DFT results

With HSE06, we obtain for tetragonal SrMn$_2$C$_2$ (I4/mmm, No. 139) a V/N of 14 A^3/atom.
With PET-OMat-S (machine-learned potential), we obtain for Hf$_2$AlN MAX phase a V/N of 16 A^3/atom.
With PBEsol, we obtain for monoclinic PbCd$_4$TeSe$_4$ (Cm, No. 8) (remark: doubtful: two programs disagree under PBEsol) a hole eff. mass (directional harmonic avg.) of 1.632 m₀.
With r²SCAN, we obtain for tetragonal Y$_2$Zn$_2$AsSbO$_2$ (P4mm, No. 99) a ρ of 6.080 g cm⁻³, an average nearest-neighbor distance ⟨d$_{NN}$⟩ of 2.422 Å, a unit-cell edge length a of 4.002 Å, a unit cell dimension c of 9.163 Å and an average distance from the Y site to its 4 nearest neighbors of 2.261 Å.
Calculations on orthorhombic Sn$_2$Ge$_4$SiC (Fmm2, No. 42) (+2.4% uniaxial strain along [001], other dimensions held) with SevenNet-0 (machine-learned potential) (remark: doubtful: it relaxed to a cell whose proportions differ from the given one's by over 8%; without LO-TO splitting) yield a highest optical phonon frequency at Γ of 518 cm^-1.
Calculations on trigonal ZrTi$_2$Se$_6$ (P$\bar{3}$m1, No. 164) (-3.6% uniaxial strain along [1-100]) with r2SCAN+D3(BJ) yield an average strain perpendicular to the loading direction of 0.823 %.
Calculations on monoclinic CaGaH$_5$ (P2$_1$, No. 4) (+2% biaxial strain in the (001) plane) with BLYP+D3(BJ) yield a V/N of 10 A^3/atom.
With rSCAN, we obtain for trigonal MgLaCu$_2$Zn$_2$ (P$\bar{3}$m1, No. 164) (on the lattice of MgLaAu2Zn2) a density of states within about 0.2 eV of the Fermi energy of 0.683 states/eV per atom.
Calculations on monoclinic Na$_2$Hg$_2$TeSe (C2/m, No. 12) with r²SCAN yield a ρ of 5.820 g cm⁻³, an average nearest-neighbor distance ⟨d$_{NN}$⟩ of 2.686 Å, a unit-cell edge length a of 18.83 Å, a b lattice parameter of 5.555 Å, a unit cell dimension c of 7.707 Å and an angle β between the conventional lattice vectors a and c of 112.3 °.
With HSE06, we obtain for monoclinic NbAs$_2$ (C2/m, No. 12) (+3% biaxial strain in the (100) plane, other dimensions held) a theoretical band gap E$_g$ of 0.0 eV. Experiment gives unstrained NbAs2 (C2/m) a band gap of 0 eV (a metal, no gap).
With HSE06, we obtain for tetragonal Al$_4$Sn (I4/m, No. 87) a V/N of 19 A^3/atom.
With r²SCAN, we obtain for monoclinic La$_6$As$_2$SbBi$_3$ (C2/m, No. 12) a formation energy per atom of -1.5 eV per atom.